IrGa3 (P42/mnm): calculated and measured properties

Lattice constant c: calculated: DFT-PBEsol 6.607 Å | experiment: 6.569 Å (powder XRD)
Formation energy: calculated: DFT-r2SCAN -0.375 eV/atom; DFT-PBEsol -0.363 eV/atom; PET-OMat-S (machine-learned potential) -0.357 eV/atom; MACE-MPA-0 (machine-learned potential) -0.369 eV/atom; the RPA on formation and cohesion (on r²SCAN's orbitals) -0.372 eV/atom; r²SCANh -0.441 eV/atom; revPBE -0.318 eV/atom | experiment: -165 kJ/mol, or -0.427 eV/atom (formation enthalpy, 298 K, direct synthesis calorimetry)
Lattice constant a: calculated: DFT-PBEsol 6.509 Å | experiment: 6.465 Å (powder XRD); 6.462 Å (powder XRD)